Simulation summary

According to r²SCAN, NpGe2Si [P4/mmm] has a formation energy from the elements of -0.30 eV atom⁻¹.
According to r²SCAN, Y10Mg11In12O44 [P1, No. 1] has a formation energy from the elements of -2.78 eV atom⁻¹.
At the r²SCAN level, cubic perovskite CsSnF3 shows a formation energy from the elements of -2.58 eV atom⁻¹.
In experiments on Li2NH (cubic), the formation enthalpy is -221 kJ/mol, or -0.573 eV/atom (298 K). According to r2SCAN+rVV10, Li2NH [Pnma, No. 62] has a formation energy from the elements of -0.60 eV atom⁻¹.
At the r2SCAN+rVV10 level, CuScS2 [P2/m, No. 10] shows a formation energy from the elements of -1.50 eV atom⁻¹.
According to r²SCAN, Hf2S [P-3m1, No. 164] has a formation energy from the elements of -1.14 eV atom⁻¹.
At the r²SCAN level, AcAlO3 [P63/mmc] shows a formation energy from the elements of -3.55 eV atom⁻¹.
In experiments on Li2SO4 (P21/c), the formation enthalpy is -1434.4 kJ/mol (298 K). At the r²SCAN level, β-Li2SO4 [P21/c, No. 14] shows a formation energy from the elements of -2.04 eV atom⁻¹.
Experiment gives LaGa2 (P6/mmm) a formation enthalpy of -207.6 kJ/mol, or -0.7172 eV/atom (298 K, direct synthesis calorimetry). According to r²SCAN, LaGa2 [P6/mmm, No. 191] has a formation energy from the elements of -0.82 eV atom⁻¹.
At the r²SCAN level, TmAgSe2 [P212121, No. 19] shows a formation energy from the elements of -1.41 eV atom⁻¹.
At the r²SCAN level, GeWO4 [P213, No. 198] shows a formation energy from the elements of -1.89 eV atom⁻¹.
At the r2SCAN+rVV10 level, SrTh4N5 [P4/nmm, No. 129] shows a formation energy from the elements of -1.68 eV atom⁻¹.